DFT results

## SbTeI [P21/c]
PBE+D3(BJ) results
mean electron mass: 0.18 electron masses

## BiSbTe3 [R3m], -0.75% uniaxial strain along [11-20]
LDA results
energy relative to the unstrained cell: 0.300 meV/atom
uniaxial stress, positive in tension: -0.415 GPa

## AlIn3Cu4O8 [C2/m], +1.5% biaxial strain in the (001) plane
PBEsol results
mean electron mass: 0.49 electron masses

## HfNF [P-1], +2% biaxial strain in the (001) plane
HSE06@PBE results
calculated band gap: 4.1 eV

## Ir3WO8 [C2/m]
PBEsol results
density of states within about 0.4 eV of the Fermi level: 0.416 states/eV per atom

## SnGe3Te4 [C2/m]
r2SCAN results
energy of formation: -0.1 eV per atom

## beta-SrBr2 [Fm-3m]
r2SCAN results
volume: 34 Å³ per atom
lab value: SrBr2 (P4/n): volume 32.22 Å³/atom (diffraction)

## RbYCdN2 [Ima2]
revTPSS results
mean electron mass: 0.28 electron masses

## NbYCd2O6 [Cc]
PBEsol results
remark: doubtful: it includes the strain energy of another functional's geometry
energy of formation: -2.2 eV per atom

## Janus SnSSe
vdW-DF2 results
volume: 28 Å³ per atom

## Mo2SrBaO6 [P4/mmm], -3.6% biaxial strain in the (001) plane
PBEsol results
density of states within about 0.2 eV of the Fermi level: 0.337 states/eV per atom
mean in-plane stress, positive in tension: -19.74 GPa

## SnGe [P2]
PBE results
lattice constant a: 3.108 Å
lattice constant b: 15.75 Å
lattice constant c: 4.169 Å
density: 6.687 g/cm³
mean distance to the nearest neighbour: 2.806 Å
β of the conventional cell: 111.4 °

## BiSbSeTe2, nanosheet, +4% biaxial strain in its plane
HSE06 results
remark: doubtful
electron affinity: 4.9 eV

## Cr3Mo4TiN8 [P3m1], at 2 GPa
LDA results
density of states within about 0.4 eV of the Fermi level: 0.558 states/eV per atom

## 3R-MoSSe [R3m]
PBE+D3(BJ) results
density: 6.232 g/cm³
mean distance to the nearest neighbour: 2.444 Å
lattice constant a: 3.217 Å
lattice constant c: 18.46 Å
mean distance from the Mo site to its 6 nearest neighbours: 2.464 Å

## SnSrO3 [P4/mbm], -2.25% biaxial strain in the (001) plane
MACE-MPA-0+D3(BJ) (machine-learned potential) results
energy relative to the unstrained cell: 12.13 meV/atom
mean in-plane stress, positive in tension: -6.726 GPa